PBEsol run on Mo2Co5Pt in Amm2 finished: density of states within about 0.4 eV of the Fermi energy = 0.974 states/eV per atom, electron spin polarization in an energy window around E_F = -1.84 %, arithmetic mean of the Voigt and Reuss shear moduli = 136.6 GPa, Young's modulus (Voigt–Reuss–Hill average) = 354.0 GPa, largest normal-mode wavenumber at the simulation cell's Brillouin-zone center = 282.7 cm^-1, maximum spin magnetic moment on a single atom = 0.434 μB
r2SCAN run on orthorhombic AuYOSe in Cmme, No. 67 (remark: without LO-TO splitting) finished: highest optical phonon frequency at Γ = 497 cm^-1
r2SCAN run on trigonal MgBaAsH in P3m1, No. 156 finished: total (electronic + ionic) dielectric constant = 14.2
SCAN run on Ba2HgGe in Fm-3m finished: density of states within about 0.2 eV of the Fermi energy = 0.087 states/eV per atom
PET-OMat-S (machine-learned potential) run on orthorhombic potassium calcium bromide in Cmcm, No. 63, -1.5% biaxial strain in the (001) plane finished: total energy per atom referenced to zero strain = 1.562 meV atom⁻¹, avg. in-plane stress (+ = tension) = -0.513 GPa
PBEsol run on rhombohedral GaScMg3O6 in R3m, No. 160 finished: Debye temperature Θ_D from the average sound velocity = 585.6 K
r2SCAN run on tetragonal Hf2GeN4 in I-42d, No. 122, -1.2% uniaxial strain along [001] finished: mean atomic volume = 12.7 Å^3/atom
HSE06+D3(BJ) run on trigonal Zr2Hf3S6Se4 in P3m1, No. 156, at 1 GPa finished: mean atomic volume = 21.8 Å^3/atom
HSE06 run on trigonal Al2Pt2CaMg in P-3m1, No. 164 finished: computed band gap = 0.00 eV
LDA run on tetragonal Al5Ni2IrRu2 in P4mm, No. 99, +3% uniaxial strain along [100] finished: mean atomic volume = 12.5 Å^3/atom
DD-r²SCANH run on tungstenite (tungsten disulphide) in P6_3/mmc, No. 194, +0.75% uniaxial strain along [11-20] finished: computed band gap = 1.50 eV [measured: WS2 (layered van der Waals crystal, P63/mmc): band gap = 1.4 eV (300 K, ionic liquid-gated ambipolar transistor transfer curves)]
PBEsol run on rhombohedral AlBAs2 in R3m, No. 160, -3% uniaxial strain along [1-100] finished: softest optical mode frequency at q = 0 (negative if unstable) = 81.51 cm^-1
r2SCAN run on trigonal Zn4CdTe5 in P3m1, No. 156, +2% biaxial strain in the (0001) plane, other dimensions held finished: computed minimum direct band gap = 1.325 eV
HSE06 run on SnSi3 in R3m finished: computed minimum direct band gap = 0.959 eV
HSE06 run on tetragonal Ca2SrBaP2O in I4mm, No. 107, +1% uniaxial strain along [001] finished: computed band gap = 1.50 eV
r2SCAN run on tetragonal PtLaGe in I4_1md, No. 109 finished: basal-plane ρ_e-ph at 300 K = 121.5 uOhm cm, phonon-limited electrical resistivity ρ_c at 300 K = 129.1 uOhm cm, EPC constant λ = 1.112, electron mean free path at 300 K = 2.172 nm [measured: electron–phonon coupling constant = 0.67 (tetragonal LaPtSi-type, ordered ternary variant of alpha-ThSi2, by McMillan's formula, specific heat and Tc)]
DSH run on trigonal Zn4Cd4S7Se in P3m1, No. 156 finished: computed minimum direct band gap = 2.191 eV
HSE06 run on SrHfO3 in R-3, -1% biaxial strain in the (0001) plane finished: computed minimum direct band gap = 6.366 eV [measured: SrHfO3 (Pnma): band gap = 6.1 eV (film, spectroscopic ellipsometry)]
HSEsol run on cubic FeY3Sb in Pm-3m, No. 221 finished: density of states within about 0.2 eV of the Fermi energy = 0.827 states/eV per atom, arithmetic mean of the Voigt and Reuss shear moduli = 29.91 GPa, Young's modulus (Voigt–Reuss–Hill average) = 76.84 GPa, Poisson's ratio from the Hill-averaged bulk and shear moduli = 0.284, speed of sound (longitudinal, polycrystalline) = 4.120 km s⁻¹, S-wave velocity of the polycrystalline material = 2.261 km s⁻¹
WC run on tetragonal GaAlNaLiS4 in I-4, No. 82 finished: harmonic mean of the directional hole effective masses = 0.675 m₀, largest normal-mode wavenumber at the simulation cell's Brillouin-zone center = 450.5 cm^-1, mixing energy relative to LiNaAl2S4 and LiNaGa2S4 in the I-4 structure = 4.236 meV atom⁻¹
PBEsol run on γ-TaNO, +1.2% biaxial strain in the (100) plane finished: total energy per atom referenced to zero strain = 4.243 meV atom⁻¹, avg. in-plane stress (+ = tension) = 4.229 GPa
HSE06 run on monoclinic CdSrBaTeO6 in Cm, No. 8 (remark: doubtful) finished: harmonic mean of the directional hole effective masses = 2.002 m₀
r2SCAN run on stannite-type SnCdCu2Te4, +1.6% uniaxial strain along [001], other dimensions held finished: mean NN distance = 2.659 Å, minimum first-shell distance around Te = 2.599 Å, maximum distance from Te to its first-shell neighbors = 2.854 Å
PET-OMat-S (machine-learned potential) run on orthorhombic Rh2TaB4 in Immm, No. 71 finished: formation enthalpy = -0.49 eV per atom
r²SCAN+rVV10 run on orthorhombic Co2LaAs2 in Fmmm, No. 69 finished: density of states within about 0.4 eV of the Fermi energy = 0.505 states/eV per atom, electron spin polarization in an energy window around E_F = -2.70 %, maximum spin magnetic moment on a single atom = 1.028 μB
r²SCAN+D3(BJ)-ATM run on orthorhombic ZnMgS2 in Pmc2_1, No. 26 (remark: without LO-TO splitting) finished: highest optical phonon frequency at Γ = 362 cm^-1
PBEsol run on ferroelectric orthorhombic hafnia finished: softest optical mode frequency at q = 0 (negative if unstable) = 123.2 cm^-1, orientation-averaged phonon thermal conductivity at 300 K = 11.94 W/m-K, mean phonon thermal conductivity κ_ph at 300 K, excluding phonon-isotope scattering = 11.98 W/m-K [measured: HfO2 (phase not stated): thermal conductivity = 1.67 W/(m K) (311 K)]
vdW-DF-cx run on AgTi4 in I4/mmm finished: density of states within about 0.2 eV of the Fermi energy = 1.268 states/eV per atom
LDA run on BaAlGaSn2 in I-4m2 (remark: doubtful: it includes the strain energy of another functional's geometry) finished: formation enthalpy = -0.36 eV per atom
PBEsol+DMFT run on trigonal MoWSi4C6 in P3m1, No. 156 finished: largest screened d-shell local moment in the paramagnetic phase = 0.161 μB, max. instantaneous d moment = 1.750 μB, quasiparticle mass enhancement = 1.060
r2SCAN run on rhombohedral ZnCuNiLu in R3m, No. 160 finished: mean atomic volume = 16.0 Å^3/atom
LDA run on cubic V3HfC4 in Pm-3m, No. 221 finished: density of states within about 0.2 eV of the Fermi energy = 0.523 states/eV per atom